{"compound": "MnO8Se2Zn", "space_group": "I-4m2", "method": "r²SCAN+U", "remark": "without LO-TO splitting", "highest phonon wavenumber at q = 0 (without LO–TO splitting) [cm⁻¹]": 882}
{"compound": "SrRu2O6", "space_group": "P63/mcm", "lab value": "SrRu2O6 (layered hexagonal, Ru honeycomb, P-31m): highest zone-centre phonon = 632.5 cm⁻¹ (powder, 300 K, polarized Raman)", "method": "r2SCAN", "remark": "without LO-TO splitting", "highest phonon wavenumber at q = 0 (without LO–TO splitting) [cm⁻¹]": 651}
{"compound": "Ni5O16P4", "space_group": "P-1", "method": "r²SCAN+U", "remark": "without LO-TO splitting", "highest phonon wavenumber at q = 0 (without LO–TO splitting) [cm⁻¹]": 1206}
{"compound": "AgMnTeO6", "space_group": "P-31c", "method": "r2SCAN", "remark": "has imaginary modes; without LO-TO splitting", "highest phonon wavenumber at q = 0 (without LO–TO splitting) [cm⁻¹]": 680}
{"compound": "CaSn4Te5", "space_group": "I4/mmm", "method": "r²SCAN+rVV10", "remark": "has imaginary modes; without LO-TO splitting", "highest phonon wavenumber at q = 0 (without LO–TO splitting) [cm⁻¹]": 170}
{"compound": "Cu2GaInTe4", "space_group": "I-42m", "method": "r²SCAN+rVV10", "remark": "without LO-TO splitting", "highest phonon wavenumber at q = 0 (without LO–TO splitting) [cm⁻¹]": 219}
{"compound": "Al3CaO7Y", "space_group": "P2_1", "method": "r2SCAN", "remark": "without LO-TO splitting", "highest phonon wavenumber at q = 0 (without LO–TO splitting) [cm⁻¹]": 926}
{"compound": "copper(II) metavanadate (CuV2O6)", "space_group": "C2/c", "method": "r2SCAN", "remark": "without LO-TO splitting", "highest phonon wavenumber at q = 0 (without LO–TO splitting) [cm⁻¹]": 958}
{"compound": "MnTe3Zn2", "space_group": "Cc", "method": "r²SCAN+rVV10", "remark": "without LO-TO splitting", "highest phonon wavenumber at q = 0 (without LO–TO splitting) [cm⁻¹]": 199}
{"compound": "SbO2", "space_group": "Pna21", "method": "r2SCAN", "remark": "without LO-TO splitting", "highest phonon wavenumber at q = 0 (without LO–TO splitting) [cm⁻¹]": 809}
{"compound": "triarsenic acid (H5As3O10)", "space_group": "P-1", "method": "r²SCAN+rVV10", "remark": "has imaginary modes; without LO-TO splitting", "highest phonon wavenumber at q = 0 (without LO–TO splitting) [cm⁻¹]": 3485}
{"compound": "MgMn2(PO4)2", "space_group": "P-1", "method": "r²SCAN+U", "remark": "without LO-TO splitting", "highest phonon wavenumber at q = 0 (without LO–TO splitting) [cm⁻¹]": 1047}